Computed values

Within GGA-PBEsol, GeTiO$_4$ (#65) is found to have a lattice constant a of 6.405 Å, a lattice constant b of 6.431 Å, a lattice constant c of 2.893 Å, a density of 5.142 g/cm³, a mean distance to the nearest neighbour of 1.913 Å and a shortest distance between two atoms of 1.898 Å.
A neutral S vacancy in lautite (CuAsS) (Pnma) (24-atom cell, from the pure elements) was studied in GGA-PBE, where its formation energy equals 1.73 eV.
A neutral Ge vacancy in GeSiO4 (Cmmm) (24-atom cell) was studied in GGA-PBEsol (remark: doubtful: the cell isn't fully relaxed), where its net spin moment of the cell equals 0.459 μB and its largest spin moment on one atom equals 0.054 μB.
Within rev-vdW-DF2, Ge$_2$BiSb$_3$Te$_8$ (#6) is found to have a mean spacing of the layers of 13.79 Å.
Within PBEsol+D3(BJ), thallium(I) oxide (Tl$_2$O) (#166) (remark: doubtful: the gap is so narrow that the bands may be inverted) is found to have a hole mass (harmonic mean over directions) of 0.102 m_e.
Within rSCAN, the (0001) surface plane of gallium phosphide (GaP) (#166) (19.3 Å thick layer) is found to have a work function of 4.82 eV. In the lab, GaP (F-43m) shows a work function of 4.8 eV.
Ti$_3$NbO$_8$ (#65) was studied in optB86b-vdW (remark: doubtful: it includes the strain energy of another functional's geometry), where its formation energy equals -3.10 eV/atom.
Li incorporated on the Na sublattice ($\mathrm{Li_{Na}}$) in sodium iodide (NaI) (#225) (1 of 16 replaced) was studied in GGA-PBEsol, where its substitution energy equals 0.17 eV.
Within GGA-PBEsol, ScYN$_2$ (#12) is found to have a bulk modulus of 186 GPa.
sodium bismuth sulfide (NaBiS$_2$) (#166) was studied in MACE-MPA-0 (machine-learned potential), where its formation energy equals -0.77 eV/atom.
Within GGA-PBE, libethenite HCu$_2$PO$_5$ is found to have a formation energy of -1.28 eV/atom. Experimentally, HCu2PO5 (Pnnm) has a formation enthalpy of -1384 kJ/mol (powder, 298.15 K, acid-solution calorimetry in 5 N HCl).
Within r²SCAN, Au incorporated on the Cd sublattice ($\mathrm{Au_{Cd}}$) in wurtzite cadmium sulfide (#186) (1 of 18 replaced) is found to have a computed widest gap near the Fermi level of 1.067 eV and a computed gap between filled and empty levels of 0.088 eV. In the lab, undoped CdS (wurtzite, P63mc) shows a band gap of 2.5 eV.